At the r2SCAN level, intermetallic Pt5Zn4Al in P4/mmm shows a bare Drude plasma energy of 7.15 eV, a lowest principal unscreened plasma frequency of 6.39 eV, a lowest bulk plasmon energy of 16.28 eV, a −ε′/ε″ (633 nm) of 0.44, a solar absorptance α_s (opaque) of 35 % and a luminous transmittance T_lum for a 10 nm thin film of 34 %.
According to r2SCAN, RbLu(SeO3)2 in P6_3mc has an electron DOS effective mass of 5.2 m_0, an electron effective density of states (Nc) at room temperature of 2.9e+20 per cm³, an energy separation between the two lowest conduction bands of 0.00 eV, a hole effective mass of 3.2 m_0, an effective hole mass for density of states calculations of 5.3 m_0 and a N_V (300 K) of 3.1e+20 per cm³.
At the r2SCAN level, intermetallic Ti5NbNi4 in P4/mmm shows an elastic modulus c11 of 228 GPa, an elastic modulus c12 of 120 GPa, an elastic modulus c13 of 132 GPa, an elastic modulus c33 of 205 GPa, an elastic modulus c44 of 54.0 GPa and an elastic modulus c66 of 39.3 GPa.
According to r2SCAN, Ca2NiSi in Amm2 has an imaginary part of the interband dielectric function at 3 eV of 8.3 and an imaginary part of the interband dielectric function at 5 eV of 5.4.
At the r2SCAN level, intermetallic Ca2LaAu in Pnma shows an intraband plasma frequency of 1.64 eV, an RMS Fermi velocity of 2.00 ×10⁵ m/s, a resistivity–mean free path product (ρλ) of 39.7 ×10⁻¹⁶ Ω m², an ω_p,min of 1.59 eV, a Drude plasma energy (maximum over directions) of 1.70 eV and a ρ × λ (best axis) of 38.4 ×10⁻¹⁶ Ω m².
At the r2SCAN+U+rVV10 level, lithium manganese bromide (LiMn3Br8) in R-3m shows a μ_0M of 0.53 T and a spin polarisation at the Fermi level of 100 %.
At the r2SCAN+rVV10 level, urea (CH4ON2) in P-42_1m shows a volume per atom of 9 A^3/atom. As measured, it has a volume of 9.11 Å³/atom (293 K, diffraction).
According to r2SCAN, erbium zirconium antimonide (ErZrSb) in I4/mmm has a reflectivity (450 nm) of 42 %, a reflectivity (550 nm) of 42 %, a reflectivity (633 nm) of 43 % and a reflectivity (650 nm) of 43 %.
According to r2SCAN, strontium calcium tungsten oxide (Sr2CaWO6) in P2_1/c has an average partial charge on strontium by Bader partitioning of 1.63 e, an average partial charge on calcium by Bader partitioning of 1.57 e, an average partial charge on tungsten by Bader partitioning of 3.14 e and an average partial charge on oxygen by Bader partitioning of -1.33 e.
At the r2SCAN+U level, strontium iron ruthenium oxide (Sr3Fe2RuO9) in P-3m1 (remark: metallic, and in good metals electrons carry most of the heat) shows a bulk modulus divided by modulus of rigidity of 2.02, a v_l of 6.97 km/s, a transverse wave speed c_T of 3.81 km/s, a Debye sound velocity v_D of 4.25 km/s, a Debye temperature (Θ_D) of 554 K and a κ_L,min of 1.6 W/(m K).
According to HSE06, potassium bromide (KBr4) in P-1 has a calculated band gap of 2.7 eV.
According to r2SCAN, yttrium ruthenium platinum germanide (Y2RuPt3Ge4) in P-4m2 has a calculated band gap of 0.0 eV.
According to r2SCAN, intermetallic Y4ZrRh3 in I4/mcm has a closest Zr–Rh contact distance of 2.73 Å and a closest Y–Rh contact distance of 2.90 Å.
At the r2SCAN+rVV10 level, potassium thallium plutonium selenide (K4TlPu3Se8) in R-3m shows a μ_0M of 0.35 T and a spin polarisation at the Fermi level of 87 %.
According to r2SCAN+rVV10, C9H17NO2 in P-1 has an E_f of -0.3 eV/atom.
According to r2SCAN, nickel iron selenide (Ni3FeSe4) in P-43m has a CIELAB lightness L* of 68, a color coordinate a* of 8, a colour coordinate b* of 5 and a C* value in CIELAB color space of 9.